Calculated properties

When TiW7 (Im-3m, cubic) is calculated with PBEsol + SOC, the plasma frequency ω_p is 5.5 eV, the square root of the mean-square Fermi velocity is 0.71 ×10⁶ m/s, the sum of the spin-up and spin-down DOS at the Fermi energy is 0.36 per eV per atom, the λ is 0.17, the electron–phonon transport coupling constant λ_tr is 0.17 and the phonon energy ħω where cumulative λ_tr(ω) reaches λ_tr/2 is 20 meV.

We ran DFT (r2SCAN) on BaPtSi (P213, cubic) and found that its plasma frequency ω_p is 2.5 eV, its square root of the mean-square Fermi velocity is 0.53 ×10⁶ m/s, its sum of the spin-up and spin-down DOS at the Fermi energy is 0.21 per eV per atom, its λ is 0.17, its electron–phonon transport coupling constant λ_tr is 0.16 and its phonon energy ħω where cumulative λ_tr(ω) reaches λ_tr/2 is 13 meV.

When delta-Ni2Al3 (P-3m1, trigonal) is calculated with DFT (r2SCAN), the plasma frequency ω_p is 5.4 eV, the square root of the mean-square Fermi velocity is 0.79 ×10⁶ m/s, the sum of the spin-up and spin-down DOS at the Fermi energy is 0.24 per eV per atom, the λ is 0.13, the electron–phonon transport coupling constant λ_tr is 0.14 and the phonon energy ħω where cumulative λ_tr(ω) reaches λ_tr/2 is 28 meV.

When YAgSn (P63mc, hexagonal) is calculated with PBEsol + SOC, the plasma energy ħω_p along a is 2.3 eV and the ħω_p,c is 1.4 eV.

We ran DFT (r2SCAN) on Hf2Ga (I4/mcm, tetragonal) and found that its plasma frequency ω_p is 4.2 eV, its square root of the mean-square Fermi velocity is 0.38 ×10⁶ m/s, its sum of the spin-up and spin-down DOS at the Fermi energy is 0.89 per eV per atom, its λ is 0.55, its electron–phonon transport coupling constant λ_tr is 0.59 and its phonon energy ħω where cumulative λ_tr(ω) reaches λ_tr/2 is 12 meV.

When LaRhSn (P-62m, hexagonal) is calculated with PBEsol + SOC, the plasma frequency ω_p is 2.6 eV, the square root of the mean-square Fermi velocity is 0.25 ×10⁶ m/s, the sum of the spin-up and spin-down DOS at the Fermi energy is 0.91 per eV per atom, the λ is 0.71, the electron–phonon transport coupling constant λ_tr is 0.66 and the phonon energy ħω where cumulative λ_tr(ω) reaches λ_tr/2 is 12 meV. Experiment gives it an electron–phonon coupling constant of 0.47 (single crystal, by McMillan's formula, McMillan formula with mu* = 0.10).

When SrPd2As2 (I4/mmm, tetragonal) is calculated with DFT (r2SCAN), the plasma frequency ω_p is 4.8 eV, the square root of the mean-square Fermi velocity is 0.70 ×10⁶ m/s, the ħω_ln is 7.7 meV, the ħω̄_2 is 11 meV, the product λ⟨ω²⟩ of electron-phonon coupling strength and mean-square phonon energy is 83 meV² and the energy below which phonons contribute 50% of the EPC constant λ is 6.6 meV.

We ran DFT (r2SCAN) on BaAg2 (P6/mmm) and found that its plasma frequency ω_p is 4.1 eV, its square root of the mean-square Fermi velocity is 0.75 ×10⁶ m/s, its sum of the spin-up and spin-down DOS at the Fermi energy is 0.34 per eV per atom, its λ is 0.21, its electron–phonon transport coupling constant λ_tr is 0.20 and its phonon energy ħω where cumulative λ_tr(ω) reaches λ_tr/2 is 7.7 meV.